DFT results

* CdCl2 in R-3m, sheet, 1 layer: PBE0@PBE theoretical band gap 6.0 eV; vs measured: bulk CdCl2 (R-3m): band gap = 6.4 eV (single crystal, near-normal-incidence reflectance)
* Zn2GeS4(101) in I-42m, 4.7 Å film: HSE06@PBE theoretical band gap 4.0 eV
* Pb2Sn2S2TeSe in Pm: AM05 theoretical band gap 0.0 eV
* TiGeSb(100) in P4/nmm, 5.5 Å film: PBEsol theoretical band gap 0.0 eV
* ThRhGa in P-62m: r2SCAN+rVV10 theoretical band gap 0.0 eV
* MgAl2Si2 in P-3m1: PBEsol theoretical band gap 0.0 eV
* CoAg2Cu(110) in P4mm, 5.8 Å film: PBE theoretical band gap 0.0 eV
* Mg4SnSiGe2O12 in P1: HSE06@PBE theoretical band gap 2.4 eV